Calculated properties

According to PET-MAD-S 1.6 (machine-learned potential), K3Ag2AuF6 (No. 12) has a formation enthalpy of -1.99 eV atom⁻¹. According to LDA, NbV3Pd8 (No. 12) (remark: doubtful: it includes the strain energy of another functional's geometry) has a formation enthalpy of -0.33 eV atom⁻¹. At the vdW-DF-C09 level, Cu2InAlO4 (No. 10) shows a formation enthalpy of -1.67 eV atom⁻¹. At the r²SCAN level, Cd2Zn2S3Se (No. 6) shows a formation enthalpy of -0.87 eV atom⁻¹. According to TM, SrGaTaSe5 (C2/c) has a formation enthalpy of -0.93 eV atom⁻¹. At the HSE level, Pb3SSe2 (No. 15) (remark: doubtful: it includes the strain energy of another functional's geometry) shows a formation enthalpy of -0.59 eV atom⁻¹. According to r²SCAN+SOC, Sr2Zn3CdGe2Si2 (C2) has a formation enthalpy of -0.35 eV atom⁻¹. At the LDA level, ZrNi2Hg3 (No. 191) shows a formation enthalpy of 0.16 eV atom⁻¹. At the GGA-PBEsol level, RbLiMgTe2 (No. 119) shows a formation enthalpy of -1.03 eV atom⁻¹. According to PET-OMat-S (machine-learned potential), WPdCu (Cmcm) has a formation enthalpy of 0.18 eV atom⁻¹. At the LDA level, SrPb2Se3 (No. 164) (remark: doubtful: it includes the strain energy of another functional's geometry) shows a formation enthalpy of -1.02 eV atom⁻¹. At the PET-OMat-S (machine-learned potential) level, CuRh2Al4 (No. 65) shows a formation enthalpy of -0.69 eV atom⁻¹. According to SCAN, Sn2SiGe5 (No. 8) (remark: doubtful: it includes the strain energy of another functional's geometry) has a formation enthalpy of 0.06 eV atom⁻¹. According to HSE, YAgGa (P-6m2) (remark: doubtful: it includes the strain energy of another functional's geometry) has a formation enthalpy of -0.58 eV atom⁻¹. At the rVV10 level, LuAlCl6 (No. 5) shows a formation enthalpy of -2.07 eV atom⁻¹. According to HSE, D03 Mg3Y (remark: doubtful: it includes the strain energy of another functional's geometry) has a formation enthalpy of -0.11 eV atom⁻¹. According to r²SCAN, Mg2Mn2S3Te (No. 6) has a formation enthalpy of -1.17 eV atom⁻¹. At the LDA level, BaAu2Ga (No. 166) shows a formation enthalpy of -0.57 eV atom⁻¹. At the GGA-PBEsol level, Al4PAs3 (No. 115) shows a formation enthalpy of -0.46 eV atom⁻¹. According to GGA-PBEsol, RuGa3 (No. 136) has a formation enthalpy of -0.37 eV atom⁻¹. At the optPBE-vdW level, RbAuF6 (No. 166) shows a formation enthalpy of -1.66 eV atom⁻¹. At the PET-OMAD-S (machine-learned potential) level, CdAl2Se4 (No. 111) shows a formation enthalpy of -0.75 eV atom⁻¹. Measurements on Pt2Si (I4/mmm) find a formation enthalpy of -190 kJ/mol (298.15 K, calorimetry). According to r²SCAN+rVV10, tetragonal Pt2Si has a formation enthalpy of -0.76 eV atom⁻¹. According to LAK, ReAlGe (No. 129) (remark: doubtful: it includes the strain energy of another functional's geometry) has a formation enthalpy of -0.23 eV atom⁻¹. At the optB86b-vdW level, AuCu4Sn3 (Pmm2) (remark: doubtful: it includes the strain energy of another functional's geometry) shows a formation enthalpy of 0.02 eV atom⁻¹. At the SevenNet-l3i5 (machine-learned potential) level, KSrP (F-43m) shows a formation enthalpy of -0.65 eV atom⁻¹. According to optPBE-vdW, NaMg4PAs2 (No. 123) has a formation enthalpy of -0.62 eV atom⁻¹. According to HSE, MgTa2O6 (C2/m) has a formation enthalpy of -2.89 eV atom⁻¹. According to optB88-vdW, PoGa2S4 (No. 87) has a formation enthalpy of -0.73 eV atom⁻¹. According to HSE, LaCu2Ga3 (No. 191) has a formation enthalpy of -0.50 eV atom⁻¹. According to LDA, PbMg2ZnSeTe3 (No. 38) (remark: doubtful: it includes the strain energy of another functional's geometry) has a formation enthalpy of -0.57 eV atom⁻¹. At the LDA level, Sn3SSe3Te2 (No. 156) shows a formation enthalpy of -0.26 eV atom⁻¹.